Within RS-DDH, monoclinic Mo1 O4 Zn1 [P2/c] is found to have a calculated largest eigenvalue gap in the neighborhood of the Fermi level of 3.986 eV and a calculated energy gap between occupied and unoccupied states of 3.986 eV. As measured, it has a band gap of 3.22 eV (wolframite).
Within DFT (PBEsol), tetragonal F6 Ra1 Sr2 [I4/mmm] is found to have a calculated largest eigenvalue gap in the neighborhood of the Fermi level of 6.046 eV and a calculated energy gap between occupied and unoccupied states of 6.046 eV.
Within DSH, Rb2PtH6 [Fm-3m] is found to have a calculated largest eigenvalue gap in the neighborhood of the Fermi level of 6.758 eV and a calculated energy gap between occupied and unoccupied states of 6.758 eV.
A neutral Al-on-In antisite (Al_In) in trigonal Al5 As4 In1 P2 [P3m1] (48-atom cell) was studied in vdW-DF2, where its calculated largest eigenvalue gap in the neighborhood of the Fermi level equals 1.190 eV and its calculated energy gap between occupied and unoccupied states equals 1.190 eV.
An I atom occupying a Te lattice site (I_Te) in tetragonal Ga1 Na1 Te2 [I-42d] (1 in 16) was studied in DFT (PBEsol) (remark: doubtful: the moment doesn't fit the electron count, so bands are partly filled on this k-mesh), where its calculated largest eigenvalue gap in the neighborhood of the Fermi level equals 1.099 eV and its calculated energy gap between occupied and unoccupied states equals 0.000 eV.
orthorhombic La2 O4 Sr1 [Cmcm] was studied in HSE06 hybrid DFT, where its calculated largest eigenvalue gap in the neighborhood of the Fermi level equals 4.070 eV and its calculated energy gap between occupied and unoccupied states equals 4.070 eV.
Within HSE06 hybrid DFT, an O atom occupying a N lattice site (O_N) (3-fold site) in orthorhombic H8 K1 N3 [C2221] (1 in 18) is found to have a calculated largest eigenvalue gap in the neighborhood of the Fermi level of 3.122 eV and a calculated energy gap between occupied and unoccupied states of 0.000 eV.
Within B3LYP, a Br atom occupying a B lattice site (Br_B) (site 4 of 4) in orthorhombic B3 Si1 [Imma] (1 in 48) is found to have a calculated largest eigenvalue gap in the neighborhood of the Fermi level of 1.436 eV and a calculated energy gap between occupied and unoccupied states of 1.436 eV. In experiments on undoped B3 Si1 (Imma), the band gap is 2.0 eV (diffuse reflectance).